Simulation summary

r²SCAN+U gives CsMnFeF6 (Imma) a formation energy of -2.9 eV/atom. HSEsol predicts that Ag₅In₂Cl₁₂ (C2/m, #12) has a formation energy of -0.8 eV/atom. hybrid DFT (HSE06) gives CaTiO3 (R-3) a formation energy of -3.2 eV/atom. In experiments on CaTiO3 (Pnma), the formation enthalpy is -1661 kJ/mol (298 K, Kubaschewski's thermochemical tables). hybrid DFT (HSE06) predicts that AgGaO₂ (Pna2₁, #33) has a formation energy of -1.2 eV/atom. r²SCAN+rVV10 gives ordered Cd₀.₅Zn₀.₅Te (I4̄2d, #122) a formation energy of -0.5 eV/atom. rev-vdW-DF2 gives Sr₂IrGa (R3m, #160) a formation energy of -0.4 eV/atom. HSE06+D3 predicts that GaAsS₃ (Cmc2₁, #36) has a formation energy of -0.4 eV/atom. DFT (r2SCAN) predicts that PbHf(BO3)2 (R-3) has a formation energy of -2.7 eV/atom. DFT (r2SCAN) predicts that hexagonal ZrP (P63/mmc) has a formation energy of -1.6 eV/atom. DFT (r2SCAN) predicts that tetragonal double perovskite Sr2CdWO6 (I4/m) has a formation energy of -2.6 eV/atom. DFT (r2SCAN) gives Sr5(AsO4)3F (P63/m) a formation energy of -2.7 eV/atom. DFT (r2SCAN) predicts that LaS₂ (Pnma, #62) has a formation energy of -2.1 eV/atom. When LaS2 (phase not stated) is measured, the formation enthalpy is -156.7 kcal/mol (298 K). r²SCAN+U gives Na₂CoV₂O₇ (P4̄2₁m, #113) a formation energy of -2.2 eV/atom. r²SCAN+rVV10 gives HP-LaPtSn a formation energy of -1.2 eV/atom. r²SCANh gives CaGa₂O₄ (P2₁/c, #14) a formation energy of -2.5 eV/atom. r²SCANh predicts that Hg2BeTe3 (Cmc21) has a formation energy of -0.3 eV/atom. DFT (r2SCAN) gives NaCd₄As₃ (R3̄m, #166) a formation energy of -0.3 eV/atom. hybrid DFT (HSE06) predicts that KHoW2O8 (C2/c) has a formation energy of -2.6 eV/atom. r²SCAN+U gives Nd₂MnPdO₆ (P2₁/c, #14) a formation energy of -2.6 eV/atom. hybrid DFT (HSE06) gives AgCu₂PS₄ (Pmn2₁, #31) a formation energy of -0.4 eV/atom. hybrid DFT (HSE06) predicts that MgO (F4̄3m, #216) has a formation energy of -2.7 eV/atom. As measured, MgO (Fm-3m) has a formation enthalpy of -601.7 kJ/mol (298 K, coarse-crystalline). DFT (r2SCAN) predicts that LaNi2Ge2 (C2/c) has a formation energy of -0.7 eV/atom. r²SCAN+rVV10 gives K₂Sb₄S₇ (C2/c, #15) a formation energy of -0.7 eV/atom. r²SCAN+rVV10 gives CaY₃Pt₂ (Pmc2₁, #26) a formation energy of -0.9 eV/atom.